First-principles data

compound; space group; method; remark; result; experimental value
rhombohedral C1 Sb1 Zr2; R-3m; r2SCAN meta-GGA; -; "ρ 7.185 g cm⁻³; nearest-neighbor distance averaged over all atoms 2.514 angstrom; lattice parameter along the a axis 3.470 angstrom; cell parameter along the c axis 21.02 angstrom; average Zr-site bond length (3 nearest neighbors) 2.333 angstrom"; -
tetragonal Bi1 Ga2 Sb1; P-4m2; r2SCAN meta-GGA; doubtful: two programs disagree under PBEsol; ρ 6.423 g cm⁻³; -
cubic ordered Mg0.25Cd0.5Zn0.25; Fm-3m; DFT (PBEsol); -; "ρ 6.850 g cm⁻³; nearest-neighbor distance averaged over all atoms 2.915 angstrom; lattice parameter along the a axis 6.731 angstrom; average Cd-site bond length (8 nearest neighbors) 2.915 angstrom"; -
cubic As1 Ba3 Br3; Pm-3m; r2SCAN meta-GGA; -; "ρ 4.160 g cm⁻³; nearest-neighbor distance averaged over all atoms 3.310 angstrom; lattice parameter along the a axis 6.620 angstrom; average Ba-site bond length (6 nearest neighbors) 3.310 angstrom"; -
cubic ordered Ta0.5Nb0.5Cr2; F-43m; r2SCAN meta-GGA; -; "ρ 9.727 g cm⁻³; nearest-neighbor distance averaged over all atoms 2.581 angstrom; lattice parameter along the a axis 6.904 angstrom; average Ta-site bond length (16 nearest neighbors) 2.894 angstrom"; -
tetragonal Ag2 Br3 I1 Na2; P4/mmm; HSE06 hybrid DFT; -; "ρ 4.793 g cm⁻³; nearest-neighbor distance averaged over all atoms 2.933 angstrom; lattice parameter along the a axis 6.092 angstrom; cell parameter along the c axis 5.866 angstrom; average nearest-neighbor distance around Na (CN = 6) 3.008 angstrom; average nearest-neighbor distance around Ag (CN = 6) 3.008 angstrom"; -
tetragonal F1 In1 O3 Sr2; P4/nmm; HSE06 hybrid DFT; -; "ρ 5.377 g cm⁻³; nearest-neighbor distance averaged over all atoms 2.220 angstrom; lattice parameter along the a axis 4.100 angstrom; cell parameter along the c axis 13.12 angstrom; mean first-shell distance at the Sr site 2.491 angstrom"; -
orthorhombic Al1 Ga1 N1 P1; Pmm2; r2SCAN meta-GGA; -; "ρ 3.891 g cm⁻³; nearest-neighbor distance averaged over all atoms 2.066 angstrom; lattice parameter along the a axis 3.485 angstrom; b-axis length 3.540 angstrom; cell parameter along the c axis 4.902 angstrom; average N-site bond length (4 nearest neighbors) 2.017 angstrom"; -
VRhSn; F-43m; r2SCAN meta-GGA; -; "ρ 8.295 g cm⁻³; nearest-neighbor distance averaged over all atoms 2.607 angstrom; lattice parameter along the a axis 6.021 angstrom; average V-site bond length (4 nearest neighbors) 2.607 angstrom"; -
rhombohedral N3 Ta1 W2; R32; DFT (PBEsol); -; "ρ 15.91 g cm⁻³; nearest-neighbor distance averaged over all atoms 2.192 angstrom; lattice parameter along the a axis 4.982 angstrom; cell parameter along the c axis 8.601 angstrom; average W-site bond length (6 nearest neighbors) 2.193 angstrom"; -
Sr2AsI; R-3m; r2SCAN meta-GGA; -; "ρ 4.327 g cm⁻³; nearest-neighbor distance averaged over all atoms 3.205 angstrom; lattice parameter along the a axis 4.614 angstrom; average Sr-site bond length (3 nearest neighbors) 3.085 angstrom"; -
LuSi2NbO8; I-4m2; r2SCAN meta-GGA; -; "ρ 5.770 g cm⁻³; nearest-neighbor distance averaged over all atoms 1.710 angstrom; lattice parameter along the a axis 6.624 angstrom; cell parameter along the c axis 5.930 angstrom; average Lu-site bond length (8 nearest neighbors) 2.256 angstrom"; -
trigonal As1 P3; P-3m1; r2SCAN+D3(BJ); -; "ρ 3.137 g cm⁻³; nearest-neighbor distance averaged over all atoms 2.273 angstrom; lattice parameter along the a axis 6.692 angstrom; cell parameter along the c axis 4.582 angstrom; average nearest-neighbor distance around P (CN = 3) 2.284 angstrom; average nearest-neighbor distance around As (CN = 3) 2.375 angstrom"; -
monoclinic Ir1 Sc5; C2/m; r2SCAN meta-GGA; -; "ρ 5.205 g cm⁻³; nearest-neighbor distance averaged over all atoms 2.824 angstrom; lattice parameter along the a axis 11.17 angstrom; b-axis length 3.359 angstrom; cell parameter along the c axis 7.646 angstrom; β (conventional cell) 111.9 degrees"; -
monoclinic S3 Y2; C2/m; HSE06 hybrid DFT; -; "ρ 3.518 g cm⁻³; nearest-neighbor distance averaged over all atoms 2.708 angstrom; lattice parameter along the a axis 6.855 angstrom; b-axis length 11.84 angstrom; cell parameter along the c axis 6.759 angstrom; β (conventional cell) 109.5 degrees"; S3 Y2 (monoclinic, P21/m): density = 3.87 g/cm³ (theoretical density)
monoclinic Al1 As1 Ga1 In1 P2; Cm; r2SCAN meta-GGA; -; "ρ 4.215 g cm⁻³; nearest-neighbor distance averaged over all atoms 2.413 angstrom; lattice parameter along the a axis 20.81 angstrom; b-axis length 4.017 angstrom; cell parameter along the c axis 6.956 angstrom; β (conventional cell) 109.2 degrees"; -
tetragonal Fe1 N1 Sr1; P4/nmm; r2SCAN meta-GGA; -; "ρ 5.044 g cm⁻³; nearest-neighbor distance averaged over all atoms 2.051 angstrom; lattice parameter along the a axis 3.695 angstrom; cell parameter along the c axis 7.593 angstrom; mean first-shell distance at the Fe site 1.765 angstrom"; -
monoclinic Al2 Ca2 Ga2 S1 Se7; Pm; r2SCAN meta-GGA; -; "ρ 3.937 g cm⁻³; nearest-neighbor distance averaged over all atoms 2.442 angstrom; lattice parameter along the a axis 7.099 angstrom; b-axis length 7.814 angstrom; cell parameter along the c axis 7.100 angstrom; β (conventional cell) 113.2 degrees"; -
triclinic As2 Ba3 N8 O6 P4; P-1; HSE06 hybrid DFT; -; "ρ 4.689 g cm⁻³; nearest-neighbor distance averaged over all atoms 1.751 angstrom; lattice parameter along the a axis 6.429 angstrom; b-axis length 7.482 angstrom; cell parameter along the c axis 7.521 angstrom; average nearest-neighbor distance around P (CN = 4) 1.613 angstrom"; -
monoclinic ordered SbSe0.5S1.5; Cm; r2SCAN+D3(BJ); -; "ρ 4.508 g cm⁻³; nearest-neighbor distance averaged over all atoms 2.375 angstrom; lattice parameter along the a axis 10.85 angstrom; b-axis length 3.922 angstrom; cell parameter along the c axis 7.746 angstrom; β (conventional cell) 110.7 degrees"; -
cubic Ag1 Na1 Se1; F-43m; HSE06 hybrid DFT; -; "ρ 4.999 g cm⁻³; nearest-neighbor distance averaged over all atoms 2.829 angstrom; lattice parameter along the a axis 6.533 angstrom; average Ag-site bond length (4 nearest neighbors) 2.829 angstrom"; -
cubic Ge1 P2; Pa-3; DFT (PBEsol); -; "ρ 4.270 g cm⁻³; nearest-neighbor distance averaged over all atoms 2.261 angstrom; lattice parameter along the a axis 5.938 angstrom; mean P NN distance 2.137 angstrom"; -
matlockite-type GdOCl; -; DFT (PBEsol); -; "ρ 6.696 g cm⁻³; nearest-neighbor distance averaged over all atoms 2.312 angstrom; lattice parameter along the a axis 3.990 angstrom; cell parameter along the c axis 6.502 angstrom; average Cl-site bond length (8 nearest neighbors) 2.801 angstrom"; a = 3.95, c = 6.672 Å (powder X-ray diffraction)
Zn5Se2Te3; R3m; r2SCAN meta-GGA; -; "ρ 5.499 g cm⁻³; nearest-neighbor distance averaged over all atoms 2.539 angstrom; lattice parameter along the a axis 4.204 angstrom; cell parameter along the c axis 51.35 angstrom; average Zn-site bond length (4 nearest neighbors) 2.574 angstrom"; -